Simulation summary

When L10 ZnPt is calculated with DFT-PBE, the V/N is 14.6 Å³/atom. When it is measured, the volume is 14.40 Å³/atom (diffraction).

When VAlO3 [R32] (+1% [11-20] uniaxial strain) is calculated with DFT-PBEsol, the V/N is 9.2 Å³/atom.

When Fe5Pt2Ni3 [P4/mmm] (-1% (001) biaxial strain) is calculated with PET-OMat-S (machine-learned potential), the V/N is 12.1 Å³/atom.

We ran DFT-r2SCAN on Mg2ZnSe2S [Cmc2_1] and found that its ΔE_f is -1.31 eV atom⁻¹.

We ran PBE+U on BaSrMnSnO6 [P3m1] and found that its V/N is 15.3 Å³/atom.

When Mg2ScTa [Pmm2] (+1% (001) biaxial strain) is calculated with MACE-MPA-0 (machine-learned potential), the strain-induced change in total energy is 1.389 meV/atom and the ⟨σ_∥⟩ (tension positive) is 1.072 GPa.

We ran RPBE on YTiSi [P4/nmm] and found that its V/N is 21.1 Å³/atom.

We ran GLLB-SC on Na4SnO3 [Cc] (-0.8% (100) biaxial strain) and found that its theoretical bandgap is 4.00 eV.

We ran DFT (LDA) on LiNbO3 [C2/m] (-0.75% biaxial strain in the (010) plane) (remark: doubtful) and found that its average electron effective mass is 3.53 mₑ.

When NaCl-type HfO (in the unit cell of HfC) is calculated with DFT-PBEsol, the average nearest-neighbor distance is 2.303 Å and the mean distance d_avg of the 6 nearest atoms from the O site is 2.303 Å.

We ran DFT-PBEsol on rutile VO2 [P42/mnm] (+1.5% biaxial strain in the (110) plane) and found that its V/N is 9.9 Å³/atom. In the lab, unstrained VO2 (P42/mnm) shows a volume of 9.77 Å³/atom (diffraction).

When GaB3N2P2 [Imm2] is calculated with GFN1-xTB (tight binding), the V/N is 14.0 Å³/atom.

We ran DFT-r2SCAN on LiGaGe-type LiZnSb (at 3 gigapascals) and found that its volumetric strain is -4.910 %.

We ran DFT-PBEsol on Ba2SnTiO6 [P4/mmm] (+1% biaxial strain in the (110) plane) and found that its V/N is 13.5 Å³/atom.

We ran DFT-PBEsol on GeSi5C6 [P3m1] (-4.5% biaxial strain in the (0001) plane) and found that its V/N is 9.8 Å³/atom.

We ran PBE0@PBE on SnGeSi2O8 [C2] and found that its theoretical minimum direct band gap is 6.119 eV.

When SbAl2PAs2 [Cm] is calculated with PET-OMat-S (machine-learned potential), the softest optical mode frequency at q = 0 (negative if unstable) is 65.80 cm-1.

We ran DFT-PBE on ordered K0.5Li0.5Te [P6_3/mmc] (at 1.5 gigapascals) and found that its unit cell dimension a is 4.809 Å, its cell parameter along the c axis is 13.20 Å, its theoretical density is 3.785 g/cm^3, its average nearest-neighbor distance is 2.998 Å, its minimum first-shell distance around Li is 3.100 Å and its maximum first-shell bond length around lithium is 3.100 Å.

We ran DFT-PBE on LaScSi2O7 [C2] (-2% biaxial strain in the (001) plane) and found that its unit cell dimension a is 6.832 Å, its cell length b is 8.716 Å, its cell parameter along the c axis is 4.815 Å, its theoretical density is 4.139 g/cm^3, its average nearest-neighbor distance is 1.741 Å and its minimum first-shell distance around Sc is 2.064 Å.

We ran DFT (LDA) on ordered Al0.75In0.25N [P-43m] and found that its V/N is 11.3 Å³/atom.

When GeBiSb3Te7 [P3m1] is calculated with r²SCAN+rVV10, the average electron effective mass is 0.13 mₑ.

We ran DFT-PBEsol on W3Mo4 [R3m] (-0.75% [0001] uniaxial strain) and found that its DOS within ~0.2 eV of E_F is 0.549 states/eV per atom, its strain-induced change in total energy is 0.994 meV/atom and its uniaxial stress (+ tensile, − compressive) is -2.384 GPa.

When Eu2Ir3Ga9 [Cmcm] is calculated with PBE+U, the magnetic moment per atom is 0.00 μ_B/atom.

We ran DFT-PBE on Sr2Ta2O7 [Fd-3m] (on the lattice of Ca2Ta2O7) and found that its average electron effective mass is 0.71 mₑ.